| Formula | Space group | Case | Functional | Remark | Result | observed |
|---|---|---|---|---|---|---|
| FeCoPt | Imma, #74 | - | r2SCAN | - | V/N 13 A^3/atom | - |
| CuHgO2 | P21/c | - | r2SCAN+U | - | maximum on-site magnetic moment 0.65 Bohr magnetons; net magnetization 0.00 T; energetic preference for ferromagnetism over the lowest-lying alternative ordering -15 meV per magnetic atom | - |
| ZnBeSe₂ | P-4m2, #115 | - | r2SCAN | - | D_calc 4.85 g/cm3; formation energy ΔEcp relative to the most competing phases 27 meV atom⁻¹; cohesive energy (E_coh) 3.45 eV atom⁻¹ | - |
| ordered ZnGe₀.₅Si₀.₅N₂ | I-4, #82 | - | HSE06 | - | theoretical electronic band gap 4.0 eV | - |
| Pt₃Hf₂SnS₁₂ | C2/m, #12 | - | r2SCAN+rVV10 | - | V/N 21 A^3/atom | - |
| ScGa₂ | Imma, #74 | - | phonons alone in r2SCAN, at 300 K | - | electron mean free path λ at 300 K (r2SCAN) 5.7 nm | - |
| anatase-type SnO2 | I41/amd | temperature: 300, grain: 20 | HSE06 | - | lattice part of the thermal conductivity parallel to c at 300 K (Boltzmann transport theory, HSE06 hybrid DFT) 19.28 W/m·K | SnO2 (P42/mnm): thermal conductivity 98 W/(m K) (along c, 300 K) |
| Sc2WB6 | Pbam | - | r2SCAN | - | D_calc 6.39 g/cm3; formation energy ΔEcp relative to the most competing phases 113 meV atom⁻¹; cohesive energy (E_coh) 6.63 eV atom⁻¹; D(EF) 0.08 per eV per atom | - |
| Ge₁₅Si₃Se₂₈S₈ | P222, #16 | - | HSEsol, of the electrons alone, at long wavelengths | - | optical index n 1.893; optical anisotropy Δn 0.577 | - |
| 6H-GaP | - | temperature: 300, bands: hse06, carriers: holes, doping: 19 | r2SCAN's bands fitted to HSE06's (with spin-orbit coupling) | - | HSE06+SOC band gap of the bands used 2.20 eV | - |
| Ag₃SeS₂ | I-4m2, #119 | - | r2SCAN | - | root-mean-square Fermi speed ⟨v_F²⟩^(1/2) 4.62 10⁵ m/s; ħω_p,a 4.79 eV; plasma frequency for light polarized along b 4.79 eV; c-axis plasma frequency 4.45 eV | - |
| Si₂OS₃ | P-4n2, #118 | - | HSE06 | - | theoretical lowest direct bandgap 3.83 eV | - |
| TiSnF₆ | P1, #1 | - | r2SCAN | - | shear modulus of elasticity 12 GPa; Young's modulus E 29 GPa | - |
| Y₂Cu₂O₅ | Pnma, #62 | - | r2SCAN+U with independent particles and r2SCAN+U's gap, at long wavelengths | - | long-wavelength birefringence in the independent-particle approximation 0.054; zero-frequency IPA refractive index n(0) 2.21 | - |
| TiW₇ | P4/mmm, #123 | - | r2SCAN | - | shear modulus of elasticity 134 GPa; Young's modulus E 347 GPa | - |
| normal spinel Mg2SnO4 | Fd-3m | - | HSE06 | - | V/N 11 A^3/atom | - |
| WAlB | Cmcm, #63 | gap: HSE06 | an index that was given by hand | with an index that was given by hand | mask-induced best-focus difference between two pitches 13.8 nm; thickness for OD 3 at 193 nm 37 nm; image contrast of the mask's dense lines 90.4 %; n_film(193 nm) 0.98; k (film, λ = 193 nm) 3.00 | - |
| MgAlB6 | Cmce | - | DD-r2SCANH | - | theoretical electronic band gap 1.1 eV | - |
| AlSbO₄ | P2/c, #13 | - | r2SCAN with independent particles and G0W0's gap, at long wavelengths | - | long-wavelength birefringence in the independent-particle approximation 0.040; zero-frequency IPA refractive index n(0) 1.83 | - |
| Bi₂FeGaO₆ | R3, #146 | - | r2SCAN+U, with HSE06's ε∞ | - | piezoelectric voltage coefficient g33 along the direction of its maximum 132.4 mV m/N; max. k_t² 38.9 %; maximum thickness-shear mode (TSM) coupling k² 66.8 %; maximum energy harvesting figure of merit e31,f²/ε 73.3 GPa | - |
| TlNbSe₃ | P2₁2₁2₁, #19 | (001) surface plane, another cut | r2SCAN+rVV10 | - | surface formation energy 0.4 J/m² | - |
| MgGa₂SnO₆ | R3, #146 | - | HSE06 | - | enthalpy of formation -2.0 eV atom⁻¹ | - |
| BaNiC₂ | P4₁, #76 | - | r2SCAN+rVV10 | - | enthalpy of formation -0.1 eV atom⁻¹ | - |
| cubic SrVO₃ | - | - | r2SCAN | - | magnetic moment 0.2 μ_B/atom | - |